At the PBEsol level, SrAu<sub>2</sub>P<sub>2</sub> (No. 139) shows an average volume per atom of 19.4 Å^3/atom.
In the lab, unstrained Fe0.6Ni0.4 (alloy, Fm-3m) shows a saturation moment per atom of 1.673 μB (5 K, SQUID magnetometry). At the r2SCAN level, Fe<sub>3</sub>Ni<sub>2</sub> (No. 123) (-0.8% axial strain in the [100] direction) shows a net magnetic moment μ of 1.96 μB/atom.
According to WC, Hf<sub>2</sub>Sn (No. 139) (+1.5% equibiaxial strain in (001)) (remark: doubtful: the average over energy may be far from the value at the Fermi level itself, and can even change the other way) has an electronic DOS in a window of about ±0.2 eV centered on the Fermi energy of 0.517 states/eV per atom.
According to HSEsol, Mg2STe (P1) (remark: doubtful: it includes the strain energy of another functional's geometry) has a total energy with respect to the I-42d-ordered phase of 19.37 meV/atom.
According to HSE06+D3, In<sub>2</sub>S<sub>2</sub>Se (No. 166) has a calculated band-gap energy of 1.19 eV.
At the LDA level, SbInF<sub>6</sub> (No. 148) (remark: doubtful: it relaxed to a cell whose proportions differ from the given one's by over 8%) shows a bulk elastic modulus of 63 GPa.
At the r2SCAN level, AlPb<sub>2</sub>NbO<sub>6</sub> (No. 38) (lattice parameters set to ScPb<sub>2</sub>NbO<sub>6</sub> values) shows a calculated band-gap energy of 2.79 eV.
At the SCAN level, Ni<sub>2</sub>SSe (No. 115) shows an electronic DOS in a window of about ±0.4 eV centered on the Fermi energy of 0.575 states/eV per atom.
According to v2-sregTM, Zr<sub>2</sub>Ta<sub>2</sub>NbFe (No. 12) has a reflectance R at λ = 589 nm of 65.81 %, a 589 nm refractive index of 3.502, an extinction coefficient at 589 nm of 4.550, a 193 nm refractive index of 1.280 and an extinction coefficient at 193 nm of 2.542.
According to SevenNet-l3i5 (machine-learned potential), RuPd<sub>2</sub>NiSi<sub>4</sub> (No. 6) has a bulk elastic modulus of 168 GPa.
According to PBEsol, Rb<sub>2</sub>SnPbAsBi (No. 6) has an average volume per atom of 37.2 Å^3/atom.
According to PBEsol, Mg2Sb2O7 (P-1) has an average volume per atom of 12.3 Å^3/atom.